First-principles data

* orthorhombic SiS2: HSEsol calculated band gap 4.02 eV
* α-CsPbCl3: HSE06, corrected for spin-orbit coupling calculated band gap 1.56 eV
* K2Hg3Sn2S8 (space group Aea2), on the r2SCAN+rVV10 structure: DD-RSH-CAM with spin-orbit coupling calculated band gap 2.80 eV; vs lab value: optical gap 2.4 eV (at an unstated temperature)
* ZnAl2O4 spinel (space group Fd-3m): r²SCANh calculated band gap 5.79 eV
* rock-salt CaTe (space group Fm-3m): GGA-PBE calculated band gap 1.57 eV; vs lab value: optical gap 4.1 eV
* Ga2Sn2S5 (space group Pna21), structure relaxed at the r²SCAN level: HSE calculated band gap 2.33 eV; vs lab value: Ga2Sn2S5 (orthorhombic): band gap 2.14 eV
* Rb(H2SeO3)(HSeO3) (space group P212121), structure relaxed at the r²SCAN level: B3LYP calculated band gap 5.99 eV; vs lab value: optical gap 4.84 eV (single crystal, 293 K, optical absorption edge)
* rutile MnF2: B3LYP calculated band gap 4.90 eV; vs lab value: band gap 9.0 eV (rutile)
* brown phase BaNd2CuO5: HSE (remark: 4f levels left out) calculated band gap 3.60 eV
* LiMgVO4 (space group Cmcm): r²SCAN+D3 calculated band gap 3.78 eV; vs lab value: band gap 3.43 eV (powder, UV-Vis diffuse reflectance)
* defect chalcopyrite HgIn2Se4, at the r2SCAN+rVV10 geometry: an optimally tuned hybrid with spin-orbit coupling calculated band gap 1.53 eV; vs lab value: band gap 1.58 eV (experimental column of Table 2)
* rutile CrO2 (space group P42/mnm): LAK calculated band gap 0.00 eV
* fluorite-type SrCl2 (space group Fm-3m): r²SCAN+D3 calculated band gap 5.98 eV; vs lab value: band gap 7.5 eV (Cl K and L2)
* Mn3Ta2O8 (space group I41/a): r²SCAN+U, corrected for spin-orbit coupling calculated band gap 2.88 eV
* SiI4 (space group Pa-3): HSEsol calculated band gap 3.89 eV
* wurtzite-derived Zn2PN3: r²SCAN calculated band gap 3.09 eV; vs lab value: band gap 3.7 eV (powder, diffuse reflectance)